| Compound | Symmetry | System | lab value | Method | Result |
|---|---|---|---|---|---|
| CMoW | P3m1 | - | - | DFT (r2SCAN) | room-temperature resistivity 13.9 μΩ-cm |
| AlGaN2 | R-3m | - | - | DFT (LDA) | mean atomic volume 8.7 Å^3/atom |
| 2H-CSi | - | +4.5% biaxial strain in the (10-10) plane | unstrained CSi (P63mc): volume 10.34 Å³/atom (diffraction) | DFT (PBE) | mean atomic volume 11.3 Å^3/atom |
| Hf2MgB6 | R-3m | - | - | DFT (PBEsol) | mean atomic volume 9.7 Å^3/atom |
| C2Ta2VW | P3m1 | - | - | revPBE | density of states N(E) averaged over approximately EF ± 0.2 eV 0.421 states/eV per atom |
| AgHF2 | R-3m | - | - | DFT (PBEsol) | mean atomic volume 13.8 Å^3/atom |
| Al6TaV | Cmmm | - | - | PET-OMAD-S (machine-learned potential) | bulk modulus K 127 GPa |
| Ba4OS3 | Pm-3m | - | - | PET-OMAD-S (machine-learned potential) | bulk modulus K 49 GPa |